Within HSE06@PBE, monoclinic Hg2P3Cl (C2/c, #15) is found to have a calculated bandgap energy of 1.67 eV.
Within rev-vdW-DF2, hexagonal HfSeTe (P-6m2, #187) is found to have a density of states N(E) averaged over approximately EF ± 0.4 eV of 0.454 states/eV per atom.
Within LDA, an orthorhombic Mg4ZnO5(010) slab (Immm, #71) (6.3 Å film) (remark: doubtful: it includes the strain energy of another functional's geometry) is found to have a surface energy γ of 1.20 J/m^2.
Measurements on undoped MgF2 (P42/mnm) find a band gap of 12.4 eV (reflectance). Within PBEsol, Cu on the Mg site in rutile magnesium fluoride (P4_2/mnm, #136) (under -2.4% of biaxial strain in the (001) plane, 1 in 8) is found to have a calculated largest spacing between adjacent energy levels near the Fermi level of 4.085 eV and a calculated HOMO-LUMO energy gap ΔEHL of 0.000 eV.
As measured, bulk MgGeO3 (Pbca) has an optical gap of 5.68 eV (polycrystal, 295 K, diffuse reflectance). Within LDA, a perovskite magnesium metagermanate(001) slab (9.9 Å film) is found to have a calculated smallest valence-to-conduction band gap at the same k-point of 1.831 eV.
Measurements on Mo0.25W0.75S2 (alloy, P63/mmc) find a band gap of 2.27 eV (1 layer, 300 K, scanning tunnelling spectroscopy). Within r2SCANh, Bi on the S site (site 1 of 4) in hexagonal W3MoS8 (P-6m2, #187) (1 in 24) is found to have a calculated largest spacing between adjacent energy levels near the Fermi level of 0.314 eV, a calculated HOMO-LUMO energy gap ΔEHL of 0.000 eV and a largest atomic spin magnetic moment of 0.177 Bohr magnetons.
A neutral Be vacancy in KBe2BO3F2 (R32) (36-atom cell, from the pure elements) was studied in PBEsol, where its ΔEf equals 9.92 eV.
Within PBEsol, trigonal Sn2Ge3Si7 (P3m1, #156) is found to have a heat of formation of 0.09 eV atom⁻¹.